First-principles data

When Cd2GeS4 in I-42m is calculated with r2SCAN+rVV10, the volume is 24.8 Å³/atom.

We ran r²SCAN on tetragonal hafnium(IV) fluoride in I4_1/amd, no. 141 and found that its volume is 11.9 Å³/atom. As measured, HfF4 (C2/c) has a volume of 11.89 Å³/atom (diffraction).

When LaGeTe3 in P21/c is calculated with r2SCAN+rVV10, the volume is 32.6 Å³/atom.

When La4Ru2Zn3 in C2/m is calculated with r²SCAN, the volume is 24.8 Å³/atom.

We ran r²SCAN on NiScS2 in P3m1 and found that its volume is 17.2 Å³/atom.

When Tl3BiTe in P21/m is calculated with r2SCAN+rVV10, the volume is 33.9 Å³/atom.

We ran r²SCAN on La4RuPt in C2/c and found that its volume is 32.1 Å³/atom.

We ran r²SCAN on tetragonal Ga1 Pd1 Pt2 in P4/mmm, no. 123 and found that its volume is 14.8 Å³/atom.

When orthorhombic Ge1 Mg5 Pt6 in Cmmm, no. 65 is calculated with r²SCAN, the volume is 15.3 Å³/atom.

We ran r²SCAN on monoclinic Am1 Na2 S3 in C2/m, no. 12 and found that its volume is 22.9 Å³/atom.

We ran r2SCAN+rVV10 on rhombohedral Po2 Rb1 Sc1 in R-3m, no. 166 and found that its volume is 36.1 Å³/atom.

We ran r2SCAN+rVV10 on PbIrF7 in P-1 and found that its volume is 13.3 Å³/atom.

We ran r²SCAN on tetragonal In1 Sc2 Si2 in P4/mbm, no. 127 and found that its volume is 18.7 Å³/atom.

When monoclinic C6H18N2O6P2 in P2_1/c, no. 14 is calculated with r2SCAN+rVV10, the volume is 8.1 Å³/atom. Experiment gives it a volume of 9.07 Å³/atom (150 K, diffraction).

We ran r²SCAN on cubic Al1 Au3 Ti1 in Pm-3m, no. 221 and found that its volume is 17.0 Å³/atom.

We ran r2SCAN+rVV10 on monoclinic C14H14CdN4S2 in P2_1/c, no. 14 and found that its volume is 11.2 Å³/atom.

We ran r²SCAN on orthorhombic Ge3 La1 Sr1 in Cmcm, no. 63 and found that its volume is 26.0 Å³/atom.

We ran r²SCAN on monoclinic Pt8 V1 Zn2 in C2/m, no. 12 and found that its volume is 14.8 Å³/atom.

We ran r²SCAN on orthorhombic B2 Cr1 Mo1 in Amm2, no. 38 and found that its volume is 9.5 Å³/atom.

When Fr3AgF4 in Immm is calculated with r²SCAN, the volume is 25.9 Å³/atom.

When Y2Ir3AlSi4 in P-4m2 is calculated with r²SCAN, the volume is 16.8 Å³/atom.

When tetragonal Bi1 Ir1 Mn1 O6 in P4_2nm, no. 102 is calculated with r2SCAN+U, the volume is 11.8 Å³/atom.

We ran r²SCAN on orthorhombic zirconium trialuminide in Pmmn, no. 59 and found that its volume is 17.4 Å³/atom. When ZrAl3 (I4/mmm) is measured, the volume is 17.34 Å³/atom (diffraction).

When hexagonal Ca1 Eu1 Pd4 Tl2 in P-6m2, no. 187 is calculated with r²SCAN, the volume is 21.4 Å³/atom.

We ran r²SCAN on rhombohedral Au1 Co2 Ge4 in R-3m, no. 166 and found that its volume is 15.4 Å³/atom.

We ran r²SCAN on YMnAl11 in C2/m and found that its volume is 16.6 Å³/atom.

When cubic Cu1 Mn2 S4 in Fd-3m, no. 227 is calculated with r²SCAN, the volume is 17.3 Å³/atom.

When AgCrTaS4 in Imma is calculated with r²SCAN, the volume is 19.7 Å³/atom.

We ran r²SCAN on orthorhombic Ni5 Sb3 Sr1 in Cmcm, no. 63 and found that its volume is 17.8 Å³/atom.

When Ca4LaMg5 in P4/mmm is calculated with r²SCAN, the volume is 31.5 Å³/atom.

When tetragonal Al3 Nb1 Pt12 in P4/mmm, no. 123 is calculated with r²SCAN, the volume is 15.0 Å³/atom.

When monoclinic Cl2 I2 In2 Pb1 in C2/m, no. 12 is calculated with r2SCAN+rVV10, the volume is 34.8 Å³/atom.